According to r2SCAN+U, FeCoCsO4 (space group #146) has a volume of 19.7 Å³ per atom.
According to r2SCAN, HfZr2O (space group C2221) has a volume of 17.7 Å³ per atom.
At the r2SCAN level, Na2AgI4 (space group C2/m) shows a volume of 36.4 Å³ per atom.
According to r2SCAN, Ir2ScB2 (space group #70) has a volume of 13.8 Å³ per atom.
According to r2SCAN, rock-salt HfN (space group Fm-3m) has a volume of 11.6 Å³ per atom. In experiments on HfN (Fm-3m), the volume is 11.53 Å³/atom (diffraction).
At the r2SCAN+U+rVV10 level, Fe2Fr7Cl11 (space group #12) shows a volume of 33.1 Å³ per atom.
According to r2SCAN, YbPt3 (space group Pm-3m) has a volume of 16.8 Å³ per atom. In the lab, YbPt3 (Pm-3m) shows a volume of 16.39 Å³/atom (diffraction).
According to r2SCAN, KEu2F7 (space group Cmmm) has a volume of 18.2 Å³ per atom.
At the r2SCAN+rVV10 level, Rb2MoBr6 (space group I4/mmm) shows a volume of 31.6 Å³ per atom.
According to PBE, Ga4Mg (space group #71) has a volume of 19.1 Å³ per atom.
At the HSE06 level, BiThGeTaO8 (space group #82) shows a volume of 13.0 Å³ per atom.
At the PBE level, BaLi2Te2 (space group #164) shows a volume of 31.6 Å³ per atom.
At the PBE level, CsTl4F5 (space group I4/mmm) shows a volume of 25.1 Å³ per atom.
At the r2SCAN level, MnLa3N5 (space group #140) shows a volume of 14.7 Å³ per atom.
At the r2SCAN level, Pb3WO6 (space group P1) shows a volume of 16.0 Å³ per atom.
According to r2SCAN+rVV10, BiYRb2S4 (space group #10) has a volume of 27.7 Å³ per atom.
According to r2SCAN+U, V2AgKO6 (space group #5) has a volume of 15.8 Å³ per atom.
According to r2SCAN+U+rVV10, GaFeCl3 (space group #2) has a volume of 22.7 Å³ per atom.
According to r2SCAN, copper indium phosphorus selenide (space group #159) has a volume of 25.3 Å³ per atom.
At the r2SCAN+rVV10 level, Cs2RbInCl6 (space group Fm-3m) shows a volume of 34.0 Å³ per atom.
At the r2SCAN level, osmium tetraphosphide (space group #12) (spin-paired calculation) shows a volume of 16.1 Å³ per atom.
According to r2SCAN, YZr2H7 (space group I41md) has a volume of 9.3 Å³ per atom.
At the r2SCAN level, CrAgCsTe2 (space group #66) shows a volume of 32.5 Å³ per atom.
At the PBE level, ZrBH (space group #194) shows a volume of 9.7 Å³ per atom.